Simulation summary

crystal & space group & observed & functional & result \\
\hline
C$_{6}$H$_{5}$BrN$_{2}$O$_{2}$ & Pna2$_{1}$, #33 & - & r²SCAN+rVV10 shifted to the HSE06 gap & direct absorption onset at α = 1 μm⁻¹ 2.84 eV; theoretical onset–gap separation (E$_{onset}$ − E$_{gap}$) 0.00 eV; direct absorption onset at α = 10 μm⁻¹ 2.87 eV; direct absorption coefficient at 589 nm 0.00 per μm; ideal solar cell efficiency η (thickness L = 0.5 μm, direct absorption) 6.3 % \\
rhombohedral PrWN3 & R3c & - & r²SCAN & E$_{form}$ -1.14 eV/atom \\
CuInHfS$_{3}$ & P2$_{1}$/m, #11 & - & r²SCAN & m$_{e}$* along b 0.46 m₀; m$_{e}$* (5° from a*) 0.82 m₀; m$_{e}$* (5° from [001]) 3.5 m₀ \\
C15 EuAl$_{2}$ & - & - & r²SCAN & Drude plasma energy ħΩ_p 3.45 eV; RMS Fermi velocity 3.65 ×10⁵ m/s; λ × ρ$_{0}$ 16.0 ×10⁻¹⁶ Ω m² \\
IrPt & R-3m & Ir0.5Pt0.5 (fcc solid solution, Fm-3m): bulk modulus = 321 GPa (300 K, synchrotron XRD in diamond anvil cell) & r²SCAN & G-modulus 121 GPa; Young's modulus (Y) 323 GPa; Poisson's ratio ν 0.33; density ρ 21.8 g cm⁻³; incompressibility K 315 GPa; universal anisotropy index (5G_V/G$_{R}$ + K$_{V}$/K$_{R}$ − 6) 0.36 \\
NaYZn2F8 & I422 & - & r²SCAN & energy separation between the two highest valence bands 0.00 eV \\
CsH$_{4}$I$_{3}$ & C2/m, #12 & - & r²SCAN+rVV10 & conduction-band mass along the layers 1.9 m₀; n-type DOS effective mass 3.1 m₀; CB effective density of states at 300 K 1.4e+20 cm^-3; energy separation to the next conduction band 2.60 eV; valence-band hole effective mass 1.4 m₀; in-plane hole effective mass m*$_{h}$,∥ 2.1 m₀ \\
NaZn$_{4}$P$_{3}$ & R-3m, #166 & - & HSE06 & theoretical band gap 1.17 eV \\
SrCu6Si4 & P-6m2 & - & r²SCAN & absorption cross section per unit volume of a small sphere in water from 400 to 700 nm 19 μm²/μm³; absorption cross section per unit volume of a small sphere in water from 700 to 1350 nm 3.8 μm²/μm³ \\
Ca$_{2}$Rh$_{3}$IrSi$_{4}$ & P-4m2, #115 & - & r²SCAN & G-modulus 48.5 GPa; Young's modulus (Y) 131 GPa; Poisson's ratio ν 0.35; density ρ 6.92 g cm⁻³; incompressibility K 146 GPa; universal anisotropy index (5G_V/G$_{R}$ + K$_{V}$/K$_{R}$ − 6) 0.24 \\
LaMg2In & P4/mmm & - & r²SCAN & La–In nearest-neighbor distance 3.33 angstrom; nearest-neighbour Mg–Mg distance 3.33 angstrom \\
Nb2MoRh & P4/mmm & - & r²SCAN & bare conduction-electron plasma energy E$_{p}$ 5.67 eV; smallest eigenvalue of the unscreened plasma frequency tensor 5.49 eV; lowest plasmon energy 10.50 eV; plasmonic FOM (−Re ε/Im ε) at 633 nm 0.35; solar absorptance α$_{s}$ (opaque) 34 %; daylight transmission at 10 nm thickness 13 % \\